First-principles data

With PBEsol, we obtain for Cl substituting for S in Zr2CS MAX phase (P63/mmc) (12.5% Cl) a lattice parameter a of 3.388 Å, a unit-cell edge length c of 12.14 Å, a ⟨d$_{NN}$⟩ (dopant site, 6-fold coordination) of 2.713 Å and a relative change in mean atomic volume of 0.313 %.

Calculations on a substitutional Li impurity (LiCu) in fcc Cu (1 in 27) with PBE yield a lattice parameter a of 3.634 Å, a ⟨d$_{NN}$⟩ (dopant site, 12-fold coordination) of 2.571 Å and a relative change in mean atomic volume of 0.053 %.

Calculations on substitutional Co on the Ni site (CoNi) (site 1 of 2) in TiNi$_{2}$MnO$_{6}$ (R3, rhombohedral) (1 in 8) with PBEsol yield a lattice parameter a of 4.905 Å, a unit-cell edge length c of 13.54 Å, a ⟨d$_{NN}$⟩ (dopant site, 6-fold coordination) of 2.020 Å and a relative change in mean atomic volume of 0.214 %.

With PBEsol, we obtain for V$_{3}$As$_{2}$Se$_{3}$ (P$\bar{6}$2m, hexagonal) (remark: not the ground state) a lattice parameter a of 7.016 Å and a unit-cell edge length c of 3.194 Å.

With PBEsol, we obtain for alumotantite (TaAlO$_{4}$) a lattice parameter a of 4.474 Å, a unit cell dimension b of 11.30 Å, a unit-cell edge length c of 4.767 Å, a density of 7.495 g/cm³, an average nearest-neighbor distance of 1.891 Å and a closest atom–atom distance of 1.878 Å. When it is measured, a = 4.473, b = 11.308, c = 4.775 Å (diffraction, on the paper's own axes) and the density is 7.47 g/cm³ (alumotantite).

Calculations on B2 RuTi (Pm$\bar{3}$m, cubic) with r2SCAN yield a lattice parameter a of 3.070 Å. In the lab, it shows a = 3.06 Å.

Calculations on substitutional O on the F site (OF) (2-fold site) in ordered K$_{0.5}$Na$_{0.5}$MgF$_{3}$ (P4/mmm, tetragonal) (16.7% O) with r2SCAN yield a lattice parameter a of 3.937 Å, a unit-cell edge length c of 8.048 Å, a ⟨d$_{NN}$⟩ (dopant site, 2-fold coordination) of 2.031 Å and a relative change in mean atomic volume of 2.386 %.

Calculations on substitutional Al on the Ge site (AlGe) (site 3 of 3) in ordered Sn$_{0.5}$Ge$_{1.5}$SiN$_{4}$ (Pm, monoclinic) (1 in 6) with PBEsol yield a lattice parameter a of 7.925 Å, a unit cell dimension b of 3.072 Å, a unit-cell edge length c of 8.058 Å, a ⟨d$_{NN}$⟩ (dopant site, 4-fold coordination) of 1.859 Å and a relative change in mean atomic volume of 0.471 %.